Computed values

crystal  space group  system  functional  remark  result  measured
CaIn2Sb  P4/mmm  -  DFT-r2SCAN  -  D_calc 5.988 g/cm³  -
Cs2NiTe2  C2/m, No. 12  -  MACE-MPA-0 (machine-learned potential)  without LO-TO splitting  maximum zone-center phonon frequency (no LO-TO splitting) 219 cm⁻¹  -
Sc3RuCoGa4  P-6  -1.6% biaxial strain in the (0001) plane  DFT-r2SCAN  -  atomic volume 16.1 Å3/atom  -
LiGa3  Pm-3m, No. 221  -  DFT-PBEsol  -  calculated energy gap 0.00 eV  -
Co3Al2  P4/mmm, No. 123  +1.5% biaxial strain in the (001) plane  SevenNet-0 (machine-learned potential)  -  strain energy Es 3.024 meV atom⁻¹; half-trace of the in-plane stress tensor (compression negative) 2.860 GPa  -
ZnNi3  I4/mmm, No. 139  -  DFT-PBEsol  -  atomic volume 10.9 Å3/atom  -
ZrTi2Se6  P-31m, No. 162  -  rev-vdW-DF2  -  calculated energy gap 0.00 eV  -
UIrGa5  P4/mmm, No. 123  -  SevenNet-0 (machine-learned potential)  -  lowest q = 0 optical phonon frequency ν_opt (minus sign if imaginary) 72.54 cm⁻¹  -
Sc2Cu2Ga  P4/mbm  +1.2% uniaxial strain along [110]  DFT-r2SCAN  -  calculated energy gap 0.00 eV  -
GeSnC  I-4m2, No. 119  -  DFT-HSE06  -  calculated energy gap 0.00 eV  -
C4H14Cl2CoN2O6  P21/c  -  HISS  -  atomic volume 10.8 Å3/atom  volume = 9.65 Å³/atom (293 K, diffraction)
BaHfAsPO8  Cm, No. 8  +0.8% biaxial strain in the (100) plane  DFT-r2SCAN  -  calculated lowest direct bandgap 5.192 eV  -